At the GW (G0W0@r2SCAN) level, stibivanite (Sb₂VO₅) in C2/c (ferromagnetic order) shows a calculated bandgap energy of 2.3 eV.
According to v2-sregTM, Cr₃HfCN₃ in P4/mmm has a magnetization M of 1.0 Bohr magnetons per atom.
According to optB88-vdW, NbW₂S₆ in Cm has a N(E) within ~0.2 eV of EF of 0.333 states/eV per atom.
Experiment gives YPb2 (Cmcm) a volume of 27.77 Å³/atom (diffraction). According to MACE-MPA-0 (machine-learned potential), YPb₂ in Cmcm has a mean atomic volume of 29 A^3/atom.